{"formula": "InAlPSb", "sg": "R3m, rhombohedral", "case": "uniaxial strain ε = -1% along [112̄0]", "xc": "MACE-MPA-0+D3(BJ) (machine-learned potential)", "energy relative to the unstrained cell [meV/atom]": 0.608, "uniaxial stress, positive in tension [GPa]": -0.727}
{"formula": "ordered Sc₀.₇₅Al₀.₂₅N", "sg": "R3̄m, rhombohedral", "case": "uniaxial strain ε = -0.5% along [112̄0]", "xc": "DFT (PBE)", "volume [Å³ per atom]": 11}
{"formula": "Cd2SnSe2Te", "sg": "P3m1", "xc": "PET-OMat-S (machine-learned potential)", "volume [Å³ per atom]": 27}
{"formula": "SnGeO2Te2", "sg": "Cmmm", "xc": "DFT (PBE)", "energy of formation [eV per atom]": -0.6}
{"formula": "LaHfFe₄Si₄", "sg": "C2/m, monoclinic", "xc": "SevenNet-0 (machine-learned potential)", "shear modulus (Hill average) [GPa]": 57.44, "Young's modulus (Hill average) [GPa]": 154.1}
{"formula": "ordered Ta₀.₆Nb₀.₄C", "sg": "I4/mmm, tetragonal", "xc": "PET-MAD-S 1.6 (machine-learned potential)", "energy of formation [eV per atom]": -0.7}
{"formula": "Fe₃Li", "sg": "Pm3̄m, cubic", "xc": "DFT (PBEsol)", "density [g/cm³]": 6.838, "mean distance to the nearest neighbour [Å]": 2.465, "lattice constant a [Å]": 3.486, "mean distance from the Li site to its 12 nearest neighbours [Å]": 2.465}
{"formula": "LaCuO3", "sg": "Pm-3m", "case": "started as Pm-3m", "xc": "r2SCAN meta-GGA", "calculated band gap [eV]": 0.0}
{"formula": "PbBrI", "sg": "P3m1, trigonal", "xc": "DFT-LDA", "bulk modulus [GPa]": 20}
{"formula": "TiS2", "sg": "P-3m1", "xc": "DFT-LDA", "lowest optical phonon at the zone centre (negative if imaginary) [cm⁻¹]": 177.8}
{"formula": "ordered Ge₀.₇₅Sn₀.₂₅", "sg": "P2/m, monoclinic", "xc": "PET-OMat-S (machine-learned potential)", "energy of formation [eV per atom]": 0.0}
{"formula": "β-manganese pyrovanadate", "case": "+2.4% uniaxial deformation along [010], cell otherwise fixed", "xc": "SCAN", "largest spin moment on one atom [μB]": 4.378, "lab value": "unstrained Mn2V2O7 (alpha, triclinic, P-1): ordered moment 5.19 μB (single crystal, for Mn, 4 K, single-crystal neutron diffraction refinement)"}
{"formula": "KSrFe₄As₄", "sg": "C2/m, monoclinic", "xc": "AM05", "density of states within about 0.2 eV of the Fermi level [states/eV per atom]": 0.826}
{"formula": "orthorhombic nickel monosilicide", "sg": "Pnma, orthorhombic", "case": "+1% equibiaxial strain in (001)", "xc": "DFT (PBE)", "volume [Å³ per atom]": 12, "lab value": "unstrained NiSi (Pnma): volume 12.09 Å³/atom (diffraction)"}
{"formula": "tin disulfide", "case": "isolated sheet, uniaxial strain εxx = +1%, x ∥ shortest lattice vector", "xc": "r2SCAN+D3(BJ)", "lowest optical phonon at the zone centre (negative if imaginary) [cm⁻¹]": 198.6}
{"formula": "ordered Cd₀.₅Zn₀.₅Te", "sg": "R3m, rhombohedral", "xc": "SevenNet-l3i5 (machine-learned potential)", "volume [Å³ per atom]": 33}